DFT results

α-rhombohedral B / DFT-LDA / computed smallest direct gap 1.716 eV; vs experimental value: B (amorphous): smallest direct gap = 1.38 eV (film, from spectral dependence of imaginary permittivity, optical constants)
In2AlN3 (space group P3m1, No. 156), -3% biaxial strain in the (0001) plane, other dimensions held / HSE06 hybrid DFT / computed Eg 1.44 eV
VW (space group Cmmm, No. 65) / PBEsol+DMFT / largest persistent d-electron local moment in the paramagnet 0.234 Bohr magnetons / max. instantaneous d moment 1.842 Bohr magnetons / m*/m_band 1.203
Mg2Cd4Se5Te (space group P3m1, No. 156) / r2SCAN meta-GGA / mh* (harmonic average over directions) 0.376 m0
MgHfO3 (space group C2/m, No. 12) / PBE0+SOC / computed smallest direct gap 5.573 eV
LaAuF6 (space group Fm-3m) / DFT (PBEsol) / wavenumber of the lowest-lying optical phonon at the Brillouin zone centre (negative if imaginary) -185.8 cm^-1
Zr4CdGa (space group I422, No. 97) / HSE06 hybrid DFT / wavenumber of the lowest-lying optical phonon at the Brillouin zone centre (negative if imaginary) 99.31 cm^-1
cubic perovskite KZnF3, -1.5% biaxial strain in the (001) plane / GW (G₀W₀@r2SCAN) / computed smallest direct gap 9.783 eV
Y4CS3 (space group I4/mmm, No. 139) / DFT-LDA / near-Fermi-level density of states (DOS, window half-width ≈ 0.2 eV) 0.311 states/eV per atom
BiGaO3 (space group R-3) / HSE06+D3(BJ) / computed Eg 4.19 eV
L12 MnPt3 (space group Pm-3m), +0.8% biaxial strain in the (110) plane / r2SCAN+rVV10 / near-Fermi-level density of states (DOS, window half-width ≈ 0.2 eV) 0.722 states/eV per atom / ⟨vF⟩ 4.684 10⁵ m/s / spin polarization near the Fermi level 20.88 % / maximum local spin moment 4.051 Bohr magnetons; vs experimental value: unstrained MnPt3 (Pm-3m): ordered moment = 3.6 μB (for Mn, 77 K, neutron diffraction with magnetization)
YSc4InN6 (space group Pmmm, No. 47) / LAK (remark: doubtful: it includes the strain energy of another functional's geometry) / E_form -1.66 eV/atom
VPd (space group P2/m) / DFT (PBEsol) / E_form -0.22 eV/atom
cubic BaNbO3, at 10 GPa / rMS-RPBEl / near-Fermi-level density of states (DOS, window half-width ≈ 0.2 eV) 0.233 states/eV per atom
CaSbNO2 (space group Ima2) / r2SCAN meta-GGA / cell volume per atom 12.4 A^3/atom
CuAuAg4 (space group C2/m, No. 12) / LDA (VWN) / computed Eg 0.00 eV